DFT results

Crystal & Space group & Case & Functional & Result & experiment \\
\hline
LiAg2Ge & Fm-3m & - & PET-OMAD-S (machine-learned potential) & isotropic shear modulus μ (Hill approximation) 23.37 GPa; VRH Young's modulus 63.68 GPa; elastic stiffness constant C$_{11}$ 84.94 GPa; elastic stiffness constant C$_{12}$ 73.49 GPa; elastic stiffness constant C$_{44}$ 53.52 GPa; Poisson's ratio (Hill) 0.363 & - \\
TiTaN2 & P-3m1 & - & MACE-MPA-0 (machine-learned potential) & isotropic shear modulus μ (Hill approximation) 147.1 GPa; VRH Young's modulus 382.1 GPa; elastic stiffness constant C$_{11}$ 565.0 GPa; elastic stiffness constant C$_{12}$ 203.6 GPa; elastic stiffness constant C$_{13}$ 186.3 GPa; elastic stiffness constant C$_{33}$ 567.3 GPa & - \\
wurtzite SiGe & - & under biaxial strain of -2.4% in the (0001) plane & PBEsol & isotropic shear modulus μ (Hill approximation) 58.92 GPa; VRH Young's modulus 146.9 GPa; elastic stiffness constant C$_{11}$ 189.9 GPa; elastic stiffness constant C$_{12}$ 60.85 GPa; elastic stiffness constant C$_{13}$ 39.64 GPa & - \\
AlBAs$_2$ & R3m, rhombohedral & under biaxial strain of +1.6% in the (0001) plane & PBEsol & isotropic shear modulus μ (Hill approximation) 57.08 GPa; VRH Young's modulus 138.9 GPa; elastic stiffness constant C$_{11}$ 149.6 GPa; elastic stiffness constant C$_{12}$ 36.02 GPa; elastic stiffness constant C$_{13}$ 40.47 GPa & - \\
AgCuAl & F$\bar{4}$3m, cubic & - & PET-OMAD-S (machine-learned potential) & isotropic shear modulus μ (Hill approximation) 8.72 GPa; VRH Young's modulus 25.36 GPa; elastic stiffness constant C$_{11}$ 107.3 GPa; elastic stiffness constant C$_{12}$ 87.68 GPa; elastic stiffness constant C$_{44}$ 8.05 GPa; Poisson's ratio (Hill) 0.455 & - \\
zinc-blende CdTe & F-43m & - & LDA & isotropic shear modulus μ (Hill approximation) 15.04 GPa; VRH Young's modulus 40.68 GPa; elastic stiffness constant C$_{11}$ 58.06 GPa; elastic stiffness constant C$_{12}$ 39.89 GPa; elastic stiffness constant C$_{44}$ 21.08 GPa; Poisson's ratio (Hill) 0.352 & shear modulus 14 GPa (polycrystal, 298 K), Young's modulus 37 GPa (zincblende), C11 53.8 GPa (single crystal, 300 K), C12 36.81 GPa (zincblende, 298 K), C44 19.5 GPa, Poisson's ratio 0.4 \\
CdHgS$_2$ & P$\bar{4}$m2, tetragonal & - & PET-OMAD-S (machine-learned potential) & isotropic shear modulus μ (Hill approximation) 15.69 GPa; VRH Young's modulus 43.27 GPa; elastic stiffness constant C$_{11}$ 86.35 GPa; elastic stiffness constant C$_{12}$ 38.45 GPa; elastic stiffness constant C$_{13}$ 53.80 GPa; elastic stiffness constant C$_{33}$ 69.19 GPa & - \\
defect chalcopyrite cadmium indium telluride & I$\bar{4}$, tetragonal & - & PBEsol & isotropic shear modulus μ (Hill approximation) 14.32 GPa; VRH Young's modulus 36.30 GPa; elastic stiffness constant C$_{11}$ 36.85 GPa; elastic stiffness constant C$_{12}$ 18.91 GPa; elastic stiffness constant C$_{13}$ 21.01 GPa & - \\